{"formula": "palladium ditelluride", "sg": "Pnma, #62", "xc": "DFT (PBEsol)", "V/N [A^3/atom]": 24.3, "measured": "PdTe2 (P-3m1): volume 23.90 Å³/atom (113 K, diffraction)"}
{"formula": "Ti3O", "sg": "R-3c, #167", "xc": "DFT (r2SCAN)", "volumetric mass density [g/cm^3]": 4.88, "energy above the convex hull of competing phases [meV/atom]": 15, "cohesion energy [eV atom⁻¹]": 5.74, "N(EF) [per eV per atom]": 0.43}
{"formula": "Zr2Nb2C3O", "sg": "R-3m, #166", "xc": "isotropic Eliashberg theory in r²SCAN", "Tc (isotropic Migdal–Eliashberg) [K]": 9.9}
{"formula": "Li4Ca(O2)3(0001) surface", "sg": "P-6c2, #188", "xc": "r²SCAN+rVV10", "remark": "may be polar", "surface energy σ [J/m2]": 1.74}
{"formula": "ScMoB4", "sg": "Pbam, #55", "xc": "DD-r²SCANH with spin-orbit coupling", "DD-r2SCANH minimum direct gap minus fundamental gap [eV]": 0.20}
{"formula": "Li2CaBi2", "sg": "P-3m1, #164", "xc": "DFT (r2SCAN)", "volumetric mass density [g/cm^3]": 5.68, "energy above the convex hull of competing phases [meV/atom]": 208, "cohesion energy [eV atom⁻¹]": 2.50, "N(EF) [per eV per atom]": 0.50}
{"formula": "CaHgSi(110) surface", "sg": "F-43m, #216", "xc": "DFT (r2SCAN)", "work function φ [eV]": 3.36}
{"formula": "MgGaSbSe", "sg": "Pmm2", "xc": "r²SCAN+rVV10", "V/N [A^3/atom]": 27.5}
{"formula": "Ta4N5", "sg": "I4/m", "case": "(310) surface", "xc": "DFT (r2SCAN)", "surface energy σ [J/m2]": 1.56}
{"formula": "Pt2CuAl6", "sg": "P-3m1", "xc": "DFT (r2SCAN)", "intermediate-to-maximum principal plasma frequency ratio": 1, "planar-surface αs [%]": 24, "daylight transmittance at a film thickness of 10 nm [%]": 51, "quasi-static Q_LSPR (−ε1/ε2) at 532 nm": 1.23, "reflectivity at 532 nm [%]": 65, "variation of reflectance R with polarisation at 532 nm [points]": 17}
{"formula": "W2Tc5Ge2", "sg": "I4/mmm, #139", "xc": "DFT (PBEsol)", "Allen–Dynes logarithmic average frequency [meV]": 16.3, "defect-free London length λL [nm]": 56, "ξ0 (clean limit) [nm]": 44, "relative width of the superconducting gap distribution on the Fermi surface [%]": 66, "λep⟨(ħω)²⟩ [meV²]": 294}
{"formula": "Cs3InAs2", "sg": "Pbca, #61", "xc": "hybrid DFT (HSE06)", "calculated energy gap [eV]": 1.28}
{"formula": "iron(III) niobate", "sg": "P21212, #18", "xc": "r²SCAN+U", "total magnetic moment per atom [μB/atom]": 0.00}
{"formula": "yttrium monocarbide(001) surface", "sg": "C2/m, #12", "xc": "r²SCAN+rVV10", "work function φ [eV]": 3.80}
{"formula": "HgZnSe2", "sg": "Pna21, #33", "xc": "DFT (r2SCAN)", "volumetric mass density [g/cm^3]": 6.80, "energy above the convex hull of competing phases [meV/atom]": 12, "cohesion energy [eV atom⁻¹]": 2.29}
{"formula": "CaCuZn4(21-31) surface", "sg": "P-6m2, #187", "xc": "DFT (PBEsol)", "surface energy σ [J/m2]": 1.17}